{"formula": "stishovite (SiO₂)", "sg": "P4₂/mnm", "case": "(100) facet, 6.3 Å slab", "experiment": "SiO2 (phase not stated): mean surface energy = 0.287 J/m²", "xc": "RPBE+D3", "remark": "doubtful: it includes the strain energy of another functional's geometry", "surface energy [J/m2]": 1.3}
{"formula": "Nb3Rh", "sg": "Pm-3n", "case": "neutral Nb vacancy, 32-atom cell", "xc": "GGA-PBE", "mean outward shift of the defect site's first shell of neighbours [Å]": -0.027, "largest shift of a host atom [Å]": 0.173}
{"formula": "Pd₄Se", "sg": "P4̄2₁c", "case": "(001) facet, 11.3 Å slab", "xc": "r2SCAN+rVV10", "remark": "doubtful: it includes the strain energy of another functional's geometry", "surface energy [J/m2]": 1.6}
{"formula": "Ga₂In₂SSe₃", "sg": "Cm", "case": "atomically thin sheet, 1 ML", "xc": "r2SCAN+D3(BJ)", "mean distance to the nearest neighbour [Å]": 2.509, "height between the outermost atoms [Å]": 5.120, "lattice constant a [Å]": 3.841, "lattice constant b [Å]": 6.645}
{"formula": "Pd", "case": "film with its surfaces parallel to the (101̄0) planes, roughly 14 Å in thickness, outermost Pd sites occupied by Ag", "xc": "r²SCAN", "work function [eV]": 4.7}
{"formula": "BaNaP", "sg": "P6̄2m", "experiment": "volume = 28.37 Å³/atom (diffraction)", "xc": "PBE+D3(BJ)", "volume [Å³/atom]": 28}
{"formula": "β-Ag₂Te", "case": "(010) facet, 9.1 Å slab", "xc": "r2SCAN+D4", "remark": "doubtful: it includes the strain energy of another functional's geometry", "surface energy [J/m2]": 0.4}
{"formula": "Zn₆S₂Se₃Te", "sg": "Pm", "xc": "GGA-PBEsol", "hole mass (harmonic mean over directions) [m_e]": 0.260}
{"formula": "BiSbTe₃", "sg": "P1̄", "case": "neutral vacant tellurium site (VTe) (next to 3 Bi and 3 Sb), 30-atom simulation cell", "xc": "HSE06@PBE", "calculated widest gap near the Fermi level [eV]": 0.466, "calculated gap between filled and empty levels [eV]": 0.466}
{"formula": "MoWN₂", "sg": "P3m1", "case": "neutral vacant molybdenum site (VMo) (site 1 of 2), 32-atom simulation cell", "xc": "GGA-PBE", "density of states within about 0.4 eV of the Fermi level [states/eV per atom]": 0.426}
{"formula": "beta-AlGaO₃", "case": "(100) facet, 6.0 Å slab", "xc": "GGA-PBE", "mean distance to the nearest neighbour [Å]": 1.825, "distance between the film's outermost nuclei [Å]": 4.012, "shortest distance between two atoms [Å]": 1.787}
{"formula": "GaScAlN₃", "sg": "I4mm", "case": "(110) facet, 8.6 Å slab", "xc": "HSE03", "ionization energy [eV]": 4.6}
{"formula": "In₂Ca₄N", "sg": "I4₁/amd", "case": "neutral vacant nitrogen site (VN), 28-atom cell, chemical potentials of the pure elements", "xc": "DFT-LDA", "remark": "doubtful: it includes the strain energy of another functional's geometry", "formation energy [eV]": 4.0}
{"formula": "In₆Te₃SeS₂", "case": "atomically thin sheet", "xc": "PET-OMAD-S (machine-learned potential)", "energy of mixing from In3Se2S and In3Te2S as such sheets [meV/atom]": -2.056}
{"formula": "NaSbSeTe", "sg": "R3m", "case": "(11-20) surface, 10.6 Å film", "xc": "DFT-LDA", "remark": "doubtful: it includes the strain energy of another functional's geometry", "surface energy [J/m2]": 0.5}
{"formula": "In4Al2B2SbAs7", "sg": "Amm2", "xc": "DFT-LDA", "volume [Å³/atom]": 23}